| crystal | symmetry | case | functional | remark | result | observed |
|---|---|---|---|---|---|---|
| Fe5Ni2 | C2/m | (100) surface, 8.2 Å film | PBEsol | - | average nearest-neighbor distance ⟨d<sub>NN</sub>⟩ 2.390 Å; film thickness t from the outermost nuclear positions 7.200 Å; shortest interatomic contact 2.336 Å | - |
| AuHg<sub>3</sub>S<sub>2</sub> | Pmma, no. 51 | - | PBE+D3(BJ) | - | density 10.08 g/cc; average nearest-neighbor distance ⟨d<sub>NN</sub>⟩ 2.524 Å; lattice parameter a 6.689 Å; lattice parameter b 7.984 Å; unit-cell parameter c 5.325 Å; average distance d<sub>avg</sub> from S to the 2 nearest atoms 2.392 Å | - |
| In<sub>2</sub>AlGaO<sub>6</sub> | R3, no. 146 | - | PBEsol | - | density 6.601 g/cc; average nearest-neighbor distance ⟨d<sub>NN</sub>⟩ 1.956 Å; lattice parameter a 5.205 Å; unit-cell parameter c 13.59 Å; average distance d<sub>avg</sub> from Ga to the 6 nearest atoms 2.018 Å; average distance d<sub>avg</sub> from Al to the 6 nearest atoms 1.944 Å | - |
| Mg<sub>6</sub>GaSb | Pmm2, no. 25 | Bi<sub>Sb</sub> defect, 1 out of 4 | PBE+D4 | - | mean density of states in a window of roughly ±0.4 eV centred on E<sub>F</sub> 0.434 states/eV per atom | - |
| ZnGeN<sub>2</sub> | R3m, no. 160 | (11-20) surface plane, 6.4 Å thick film | BLYP | - | E<sub>vac</sub> − E<sub>CBM</sub> 4.58 eV | - |
| ordered MoSe<sub>1.5</sub>Te<sub>0.5</sub> | P3m1, no. 156 | Bi<sub>Mo</sub> defect (next to 6 Se), 1 out of 8 | LDA | - | calculated energy gap between occupied and unoccupied states 0.000 eV | - |
| D03 Mg<sub>3</sub>La | - | (1 1 0) surface plane, 10.5 Å thick film | PBEsol | - | work function 3.58 eV | - |
| chalcopyrite CuAlS<sub>2</sub> | I-42d, no. 122 | (1 1 0) surface plane, 7.4 Å thick film | PBEsol | - | surface energy γ 0.61 J/m² | - |
| SnPbSTe | R3m | (11-20) surface, 8.8 Å film | PBE | - | average nearest-neighbor distance ⟨d<sub>NN</sub>⟩ 2.768 Å; film thickness t from the outermost nuclear positions 6.879 Å; shortest interatomic contact 2.633 Å | - |
| TaMo | Cmmm, no. 65 | (1 0 0) surface plane, 6.4 Å thick film | PET-OMAD-S (machine-learned potential) | - | surface energy γ 3.40 J/m² | - |
| MoSiO<sub>4</sub> | Cmmm, no. 65 | - | MACE-MPA-0 (machine-learned potential) | - | modulus of rigidity (Hill average) 82.39 GPa; Hill-averaged Young's modulus 220.6 GPa; Poisson's ratio (Voigt–Reuss–Hill average) 0.339 | - |
| CrS<sub>2</sub> | I-42d, no. 122 | - | LDA | - | magnetization M 0.57 μB per atom | - |
| CuTe | - | Sb<sub>Te</sub> defect in a sheet, 1 out of 16 | r2SCAN+D4 | - | mean density of states in a window of roughly ±0.4 eV centred on E<sub>F</sub> 0.338 states/eV per atom | - |
| cubic Laves phase LuAl<sub>2</sub> | Fd-3m, no. 227 | Ca<sub>Lu</sub> defect, 1 out of 8 | r²SCAN | - | mean density of states in a window of roughly ±0.4 eV centred on E<sub>F</sub> 0.451 states/eV per atom | - |
| ordered Hf<sub>0.5</sub>Ti<sub>0.5</sub>N | P4/mmm, no. 123 | H<sub>i</sub><sup>0</sup> defect, supercell size: 32 atoms | PBE | - | mean density of states in a window of roughly ±0.4 eV centred on E<sub>F</sub> 0.402 states/eV per atom | - |
| Zr<sub>2</sub>Rh<sub>2</sub>BiSb | R3m, no. 160 | (11-20) surface plane, 6.8 Å thick film | revPBE | doubtful: it includes the strain energy of another functional's geometry | surface energy γ 1.32 J/m² | - |
| Mg2BiSb3O12 | Cmm2 | neutral Mg vacancy (site 1 of 2), 36-atom cell | r2SCAN+D3(BJ)-ATM | doubtful: the moment doesn't fit the electron count, so bands are partly filled on this k-mesh | M<sub>tot</sub> per cell 1.897 Bohr magnetons; maximum atom-resolved spin moment 0.462 Bohr magnetons | - |
| Hg<sub>2</sub>Zn<sub>3</sub>S<sub>2</sub>Te<sub>3</sub> | Cm, no. 8 | Cu<sub>Zn</sub> defect (site 1 of 3), 1 out of 9 | LDA | - | calculated energy gap between occupied and unoccupied states 0.000 eV | - |
| NaLiNb<sub>2</sub>Br<sub>12</sub> | Pc, no. 7 | isolated sheet, 1-layer-thick film | HSE06@PBE | - | calculated direct band gap 2.868 eV | - |
| Ge<sub>4</sub>SnSiN<sub>8</sub> | Pm, no. 6 | - | PBE | - | formation energy per atom -0.04 eV atom⁻¹ | - |
| w-BN | - | (10-10) surface plane, 11.1 Å thick film | HSE06 | - | calculated electronic band gap 5.22 eV | bulk BN (hexagonal (h-BN), P63/mmc): band gap 5.8 eV (reflection) |
| ordered Ge<sub>0.6</sub>Si<sub>0.4</sub> | Cm, no. 8 | Sb<sub>Ge</sub> defect (site 6 of 6), 1 out of 18 | PBE | doubtful: it includes the strain energy of another functional's geometry | substitution energy 0.96 eV | - |
| Pb<sub>2</sub>ZrTiO<sub>6</sub> | P4mm, no. 99 | P<sub>O</sub> defect (next to 1 Zr), dopant: P, 16.7% | PBEsol | doubtful | M<sub>tot</sub> per cell 0.203 Bohr magnetons; maximum atom-resolved spin moment 0.073 Bohr magnetons | - |
| CoAl6 | - | (001) film, about 13 Å thick, with Ga for the outermost Al | optB86b-vdW | - | mean density of states in a window of roughly ±0.2 eV centred on E<sub>F</sub> 0.448 states/eV per atom | - |
| Pt<sub>3</sub>NiAl<sub>6</sub> | P3m1, no. 156 | Au<sub>Pt</sub> defect (site 2 of 3), 1 out of 9 | PBE | - | mean density of states in a window of roughly ±0.4 eV centred on E<sub>F</sub> 0.209 states/eV per atom | - |
| akimotoite (MgSiO<sub>3</sub>) | - | (10-11) surface plane, 8.0 Å thick film | MACE-MPA-0 (machine-learned potential) | - | surface energy γ 1.58 J/m² | - |
| hcp Al | P63/mmc | (11-20) surface, 8.5 Å film | LDA | doubtful | mean density of states in a window of roughly ±0.2 eV centred on E<sub>F</sub> 0.396 states/eV per atom | - |
| In3GaP2As2 | Pm | - | PBEsol | - | average distance d<sub>avg</sub> from In to the 4 nearest atoms 2.583 Å; average distance d<sub>avg</sub> from Ga to the 4 nearest atoms 2.435 Å | - |
| In4GaAs5 | Imm2 | (010) surface, 10.8 Å film | PBE | - | E<sub>vac</sub> − E<sub>CBM</sub> 4.30 eV | - |
| Ni<sub>2</sub>In<sub>3</sub> | P-3m1, no. 164 | - | PBE | - | mean atomic volume 18.3 Å3/atom | volume 17.65 Å³/atom (diffraction) |
| zinc-blende AlP | F-43m | (110) surface, 13.6 Å film | PBEsol | - | average nearest-neighbor distance ⟨d<sub>NN</sub>⟩ 2.347 Å; film thickness t from the outermost nuclear positions 11.97 Å; shortest interatomic contact 2.320 Å | - |
| TiHfCN | P4/mmm, no. 123 | - | PBE | without LO-TO splitting | ω<sub>max</sub>(Γ) 623 cm⁻¹ | - |